According to HSE06@PBE, trigonal AlBN2 (space group P3m1) (-1.6% biaxial strain in the (0001) plane) has a calculated band gap of 5.3 eV. According to DFT-LDA, SnTiS2Se2 (space group P3m1) (-1% biaxial strain in the (0001) plane) has a calculated band gap of 0.0 eV. According to PBE+D3(BJ), 4H-cadmium telluride (space group P63mc) has a calculated band gap of 0.8 eV. In experiments on CdTe (phase not stated), the band gap is 1.44 eV (298 K, one of two polymorphs). According to HSE06@PBE, Sn4ZrSe10 (space group P-3m1) has a calculated band gap of 1.0 eV. At the DFT-LDA level, CrSi2 (space group P6422) (+2.4% uniaxial strain along [0001]) shows a calculated band gap of 0.3 eV. Experimentally, unstrained CrSi2 (C40, P6222) has a band gap of 0.35 eV (single crystal). At the GGA-PBE level, trigonal CuAgCo (space group P3m1) (remark: not the ground state) shows a calculated band gap of 0.0 eV. According to WC, orthorhombic ordered Sn0.5Ge0.5O2 (space group Pmn21) has a calculated band gap of 1.0 eV. According to r²SCAN, tetragonal ordered NaCl0.75Br0.25 (space group I4/mmm) has a calculated band gap of 5.5 eV. According to PW91, cubic PdTe2 (palladium ditelluride) (space group Pa-3) has a calculated band gap of 0.0 eV. Experiment gives PdTe2 (P-3m1) a band gap of 0 eV (a metal, no gap). At the rSCAN level, CdZn3O4 (space group Amm2) shows a calculated band gap of 0.7 eV. Measurements on CdZn3O4 (alloy, P63mc) find a band gap of 2.46 eV (film, near-band-edge luminescence). According to GW (G0W0@PBE), orthorhombic ordered Ge0.5Si0.5O2 (space group Cmmm) (on the lattice of SnSiO4) has a calculated band gap of 2.4 eV. At the GGA-PBE level, rhombohedral Co3RuSi4 (space group R3) (+3% biaxial strain in the (0001) plane) shows a calculated band gap of 0.0 eV.